First-principles data

SrCaF2(11-20) slab (space group R-3m, #166), 12.3 Å film | r2SCAN+SOC | WF: 2.4 eV
Cs2NaScH6 (space group Fm-3m), (110) surface, 6.3 Å film | WC | ionization potential: 4.5 eV
CaSn2 (space group R-3m, #166), In_Sn center (6-fold site), 25% In | PBEsol | density of states within about 0.4 eV of the Fermi energy: 0.379 states/eV per atom
Y2Rh3Au (space group R-3m, #166), neutral V_Y center, 24-atom cell | HSE06 | density of states within about 0.4 eV of the Fermi energy: 0.568 states/eV per atom
AgHg2TlS4 (space group I-42m) | LDA | calculated occupied-unoccupied gap: 0.000 eV
ZrGaAl (space group Pnma, #62), neutral Al_Zr center, 24-atom cell | HSE06 | density of states within about 0.4 eV of the Fermi energy: 0.294 states/eV per atom
TiS (space group P63/mmc), Gd substituting for Ti, 1 in 18 | HSE06 | density of states within about 0.4 eV of the Fermi energy: 0.300 states/eV per atom | spin polarization around the Fermi energy: -8.71 % | net spin magnetisation per cell: 5.376 Bohr magnetons | largest local magnetic moment (spin contribution): 6.919 Bohr magnetons
TiSi3O8 (space group Pmmm, #47), neutral V_O center (site 2 of 4), 36-atom cell | r2SCAN | average outward relaxation of the first-neighbor shell around the defect: -0.029 Å | maximum change in position of a host atom: 0.126 Å
MgScNi (space group P-62m), (10-10) surface, 18.2 Å film | r2SCAN | WF: 3.3 eV
SrCuMnTe3(001) slab (space group P2_1/m, #11), 9.0 Å film | LDA | density of states within about 0.2 eV of the Fermi energy: 0.488 states/eV per atom | spin polarization around the Fermi energy: 83.17 % | largest local magnetic moment (spin contribution): 4.013 Bohr magnetons
chalcopyrite AgGaS2 | PBEsol | calculated E_gap: 1.0 eV; vs observed: band gap = 2.58 eV
Mg2NiSi(11-20) slab (space group P6_3/mmc, #194), 10.2 Å film | HSE06 | WF: 4.1 eV
ZrTiSn, (001) film, about 8 Å thick (on the ordered crystal's own axes), with Pb for the outermost Sn | HSE06 (remark: doubtful: this k-mesh is coarse for a metal) | WF: 3.5 eV
TiFe2Co5 (space group I4/mmm, #139), neutral V_Co center (14-fold site), 32-atom cell, from the pure elements | MACE-MPA-0 (machine-learned potential) | formation energy: 1.7 eV
Nb2WMo (space group P4/mmm), (110) surface, 9.0 Å film | PBEsol | density of states within about 0.2 eV of the Fermi energy: 0.906 states/eV per atom
T′-phase La2CuO4, Nb_La center, 1 in 10 | PBEsol | substitution energy: 0.6 eV